Computed values

Ba3FeTiN4 in C2/m | r2SCAN | calculated smallest direct band-gap energy E_g,dir 1.02 eV
Fe2SbTe in P-6m2 | r2SCAN | calculated energy gap 0.00 eV
Fe6Al9Ge in P4mm | PBEsol | volume 12.2 Å^3/atom
Bi2NiHfO6 in P2_1/c | r2SCAN+U+rVV10 | largest site-resolved magnetic moment 1.66 Bohr magnetons | saturation magnetic polarisation J_s 0.00 T | ferromagnetic stabilization energy relative to the lowest competing magnetic order -61 meV per magnetic atom
Ba3(AsO4)2 in R-3m | r2SCAN | E_f -2.52 eV per atom; vs measured: formation enthalpy = -3421 kJ/mol (298 K)
Nb3W3Mn7 in R3m | r2SCAN | G-modulus 111 GPa | E 268 GPa
tungsten(III) oxide (W2O3) in R-3c | r2SCAN | bulk modulus K 317 GPa
Ag5SbPON in P2_1 | r2SCAN+rVV10 | E_f -0.37 eV per atom
Co2CuGe2 in Pmma | r2SCAN | largest site-resolved magnetic moment 0.76 Bohr magnetons | saturation magnetic polarisation J_s 0.16 T | unsigned degree of spin polarisation at E_F 0.00 % | ferromagnetic stabilization energy relative to the lowest competing magnetic order 8.2 meV per magnetic atom
SiO2(NO2)(NO3) in R-3m | r2SCAN+rVV10 | calculated smallest direct band-gap energy E_g,dir 1.73 eV
MnInGaAlO6 in P1 | r2SCAN | bulk modulus K 161 GPa
CaW2O6 in Pmn2_1 | r2SCAN+U | G-modulus 87 GPa | E 221 GPa
V2GaSn in P4/mmm | r2SCAN | decomposition energy (negative if stable) 122 meV atom⁻¹ | atomisation energy per atom 3.95 eV per atom | electronic density of states at the Fermi level N(E_F) 0.46 per eV per atom
copper(II) chromate (CuCrO4) in Cmcm | r2SCAN | calculated smallest direct band-gap energy E_g,dir 0.87 eV
CaZrO3 in Cmcm | r2SCAN | volumetric mass density 4.71 g/cc | atomisation energy per atom 6.80 eV per atom; vs measured: CaZrO3 (perovskite type, Pnma): density = 4.621 g/cm³ (X-ray cell volume)
Ni3Cu3Te in C2/m | r2SCAN (remark: the magnetic order is undecided) | largest site-resolved magnetic moment 0.23 Bohr magnetons | saturation magnetic polarisation J_s 0.05 T | unsigned degree of spin polarisation at E_F 23 % | ferromagnetic stabilization energy relative to the lowest competing magnetic order 0.0 meV per magnetic atom
cobalt(II) sulfide (CoS) in F-43m | r2SCAN+rVV10 | net magnetization 0.00 Bohr magnetons per atom
Ge2WO5 in P-1 | r2SCAN | net magnetization 0.00 Bohr magnetons per atom
MnRu2 in Cmcm | PBEsol | net magnetization 0.00 Bohr magnetons per atom
La2Ge2AsN5 in P2_12_12_1, no spin | r2SCAN | volume 15.4 Å^3/atom
pyrochlore sodium antimonate | r2SCAN | volumetric mass density 4.74 g/cc | decomposition energy (negative if stable) 40 meV atom⁻¹ | atomisation energy per atom 4.18 eV per atom; vs measured: NaSbO3 (brizziite, R-3): density = 4.82 g/cm³ (specific gravity)
Mn2CuIn in F-43m | r2SCAN | net magnetization 0.05 Bohr magnetons per atom
post-perovskite magnesium metagermanate in Cmcm | r2SCAN | calculated smallest direct band-gap energy E_g,dir 3.69 eV; vs measured: MgGeO3 (Pbca): optical gap = 5.68 eV (polycrystal, 295 K, diffuse reflectance)
Ba7Gd6NiTe12 in R-3 | r2SCAN | volumetric mass density 5.87 g/cc | decomposition energy (negative if stable) 76 meV atom⁻¹ | atomisation energy per atom 4.41 eV per atom